Computed values

crystal; space group; system; theory; result; measured
CdZnGe4O10; Amm2; -1.6% biaxial strain in the (001) plane; PBEsol; "unit-cell edge length a 9.939 Å; b 3.518 Å; cell length c 10.22 Å; calculated density 5.841 g/cc; ⟨dNN⟩ 1.880 Å; min. Zn–1NN distance 1.952 Å"; -
scandium niobate (ScNbO4); P-4m2; at a pressure of 20 GPa; PBE; "unit-cell edge length a 3.430 Å; cell length c 4.998 Å; calculated density 5.701 g/cc; ⟨dNN⟩ 1.993 Å; min. Sc–1NN distance 2.022 Å; maximum first-shell bond length around scandium 2.022 Å"; -
Ba2ZrTiO6; P4/mmm; -1% uniaxial strain along [001]; PBEsol; "unit-cell edge length a 4.115 Å; cell length c 8.059 Å; calculated density 6.202 g/cc; ⟨dNN⟩ 2.170 Å; min. O–1NN distance 1.922 Å; maximum first-shell bond length around oxygen 2.108 Å"; -
K6Co2O5; P42/mnm; -; PBE+U; "unit-cell edge length a 6.647 Å; cell length c 11.99 Å"; a = 6.612, c = 11.844 Å (293 K, diffraction)
TiPBr; P-6m2; -; rVV10; "unit-cell edge length a 3.684 Å; cell length c 11.99 Å; calculated density 3.741 g/cc; ⟨dNN⟩ 2.534 Å; min. Br–1NN distance 2.699 Å; maximum first-shell bond length around bromine 2.699 Å"; -
GaAl; Cm; -; PBEsol; "unit-cell edge length a 9.770 Å; b 2.924 Å; cell length c 7.807 Å; calculated density 4.738 g/cc; ⟨dNN⟩ 2.835 Å; lattice angle β of the conventional cell 114.3 deg"; -
BaCaTi2O6; Amm2; -0.5% biaxial strain in the (001) plane; r2SCAN; "unit-cell edge length a 7.779 Å; b 5.550 Å; cell length c 5.636 Å; calculated density 5.037 g/cc; ⟨dNN⟩ 2.037 Å; min. Ba–1NN distance 2.760 Å"; -
Mn2ZrTiO6; R3; -0.75% biaxial strain in the (0001) plane; LDA; "unit-cell edge length a 5.141 Å; cell length c 14.04 Å; calculated density 5.348 g/cc; ⟨dNN⟩ 1.966 Å; min. Ti–1NN distance 1.889 Å; maximum first-shell bond length around titanium 2.068 Å"; -
SiC; Pmma; -; r2SCAN; "unit-cell edge length a 2.601 Å; b 3.421 Å; cell length c 4.777 Å; calculated density 3.133 g/cc; ⟨dNN⟩ 1.761 Å; min. C–1NN distance 1.569 Å"; SiC (6H, P63mc): density = 3210 kg/m³ (300 K)
titanium monosilicide (TiSi); Cmmm; uniaxial strain ∥ [001]: -2.4%; PBE; "unit-cell edge length a 3.673 Å; b 4.282 Å; cell length c 3.711 Å; calculated density 4.322 g/cc; ⟨dNN⟩ 2.611 Å; min. Ti–1NN distance 2.611 Å"; unstrained TiSi (FeB type, Pnma): density = 4.34 g/cm³
Hf2TiVO8; Pm; under biaxial strain of +2.25% in the (010) plane; PBEsol; "unit-cell edge length a 6.315 Å; b 3.774 Å; cell length c 9.447 Å; calculated density 4.308 g/cc; ⟨dNN⟩ 1.887 Å; min. Hf–1NN distance 1.929 Å"; -
In3Ga5TeSe7; Cm; under biaxial strain of +0.8% in the (100) plane; PBE+D3(BJ); "unit-cell edge length a 33.27 Å; b 3.932 Å; cell length c 6.817 Å; calculated density 5.225 g/cc; ⟨dNN⟩ 2.525 Å; min. Te–1NN distance 2.642 Å"; -
Fe2CoNiB2; Fmm2; +1.5% biaxial strain in the (001) plane; LDA; "unit-cell edge length a 4.160 Å; b 6.946 Å; cell length c 6.952 Å; calculated density 8.297 g/cc; ⟨dNN⟩ 2.097 Å; min. Fe–1NN distance 2.106 Å"; -
Rb2Pd3Se4; Fddd; -; r2SCAN; "unit-cell edge length a 6.402 Å; b 11.17 Å; cell length c 27.59 Å; calculated density 5.425 g/cc; ⟨dNN⟩ 2.736 Å; min. Pd–1NN distance 2.467 Å"; a = 11.076 Å (Guinier X-ray powder diffraction, on the paper's own axes)
Ru4Mn3; R3; at a pressure of 10 GPa; PBE; "unit-cell edge length a 6.880 Å; cell length c 6.344 Å; calculated density 10.90 g/cc; ⟨dNN⟩ 2.543 Å; average Mn-site bond length (12 nearest neighbors) 2.590 Å"; -
SiGe; Cm; uniaxial strain ∥ [100]: +3%; LDA; "unit-cell edge length a 14.91 Å; b 3.872 Å; cell length c 9.199 Å; calculated density 3.934 g/cc; ⟨dNN⟩ 2.375 Å; min. Si–1NN distance 2.331 Å"; -
SrCaO2; R-3m; -; PBE; "unit-cell edge length a 3.544 Å; cell length c 17.40 Å; calculated density 4.203 g/cc; ⟨dNN⟩ 2.485 Å; min. Ca–1NN distance 2.462 Å; maximum first-shell bond length around calcium 2.462 Å"; -
InScMn2O6; P-3m1; under biaxial strain of -2.4% in the (0001) plane; PBEsol; "unit-cell edge length a 3.270 Å; cell length c 11.78 Å; calculated density 5.568 g/cc; ⟨dNN⟩ 1.953 Å; min. O–1NN distance 1.888 Å; maximum first-shell bond length around oxygen 1.933 Å"; -
SnGeSeTe; Pmc21; -2% biaxial strain in the (100) plane; r2SCAN+rVV10; "unit-cell edge length a 4.176 Å; b 4.487 Å; cell length c 11.56 Å; calculated density 6.102 g/cc; ⟨dNN⟩ 2.644 Å; min. Se–1NN distance 2.498 Å"; -
HfZr2N3; P21/m; +1.5% uniaxial strain along [100]; PBE; "unit-cell edge length a 5.696 Å; b 3.222 Å; cell length c 7.889 Å; calculated density 9.242 g/cc; ⟨dNN⟩ 2.266 Å; min. Zr–1NN distance 2.292 Å"; -
titanium disulfide (TiS2); P-3m1; -; PBE+D3(BJ); "unit-cell edge length a 3.359 Å; cell length c 5.502 Å; calculated density 3.458 g/cc; ⟨dNN⟩ 2.410 Å"; a = 3.408, c = 5.699 Å (hexagonal layered, powder), density = 3.22 g/cm³ (hexagonal)
SnGeSSe; Pmc21; -; rVV10; "unit-cell edge length a 3.964 Å; b 4.619 Å; cell length c 11.17 Å; calculated density 4.912 g/cc; ⟨dNN⟩ 2.602 Å"; -
AgCuIn2; Pmm2; at 4 GPa; r2SCAN; "unit-cell edge length a 3.121 Å; b 4.329 Å; cell length c 5.409 Å; calculated density 9.112 g/cc; ⟨dNN⟩ 2.802 Å; min. In–1NN distance 2.784 Å"; -
FeGa2Te4; P-42m; at a pressure of 1.5 GPa; PBE; "unit-cell edge length a 5.903 Å; cell length c 6.001 Å; calculated density 5.604 g/cc; ⟨dNN⟩ 2.607 Å; min. Te–1NN distance 2.585 Å; maximum first-shell bond length around tellurium 2.662 Å"; -
Ti4FeS8; C2/m; at a pressure of 10 GPa; r2SCAN; "unit-cell edge length a 10.71 Å; b 6.592 Å; cell length c 7.759 Å; calculated density 4.180 g/cc; ⟨dNN⟩ 2.294 Å; min. Ti–1NN distance 2.343 Å"; -
MnBiSbTe4; -; nanosheet; PBE; "unit-cell edge length a 4.304 Å; ⟨dNN⟩ 2.979 Å; thickness d from the bottommost to the topmost atom 10.79 Å"; -
CuInSn2O6; Pmm2; -; PBEsol; "unit-cell edge length a 3.432 Å; b 7.926 Å; cell length c 5.106 Å; calculated density 6.120 g/cc; ⟨dNN⟩ 2.006 Å"; -
AlB3N4; Amm2; -; rVV10; "unit-cell edge length a 2.653 Å; cell length c 9.434 Å; calculated density 2.341 g/cc; ⟨dNN⟩ 1.519 Å; min. N–1NN distance 1.367 Å; maximum first-shell bond length around nitrogen 1.670 Å"; -
nickeline (nickel arsenide); -; at a pressure of 10 GPa; PBEsol; "unit-cell edge length a 3.533 Å; cell length c 4.858 Å; calculated density 8.453 g/cc; ⟨dNN⟩ 2.374 Å; min. Ni–1NN distance 2.374 Å; maximum first-shell bond length around nickel 2.429 Å"; "NiAs (NiAs type, P63/mmc) at ambient pressure: a = 3.619, c = 5.035 Å; NiAs (niccolite, P63/mmc) at ambient pressure: density = 7.8 g/cm³ (specific gravity)"
Sc2BiFeO6; Cm; under biaxial strain of +2% in the (001) plane; PBEsol; "unit-cell edge length a 8.578 Å; b 6.121 Å; cell length c 6.662 Å; calculated density 4.280 g/cc; ⟨dNN⟩ 1.944 Å; min. Sc–1NN distance 1.957 Å"; -
SnGe2Te3; P-3m1; uniaxial strain ∥ [11-20]: +1.5%; PBEsol; "unit-cell edge length a 4.268 Å; cell length c 10.41 Å; calculated density 6.482 g/cc; ⟨dNN⟩ 2.991 Å; min. Ge–1NN distance 2.965 Å; maximum first-shell bond length around germanium 2.981 Å"; -
KLi2BN2; I4/mmm; -; LDA; "unit-cell edge length a 3.827 Å; cell length c 8.993 Å; calculated density 2.315 g/cc; ⟨dNN⟩ 1.826 Å; min. N–1NN distance 1.336 Å; maximum first-shell bond length around nitrogen 1.336 Å"; -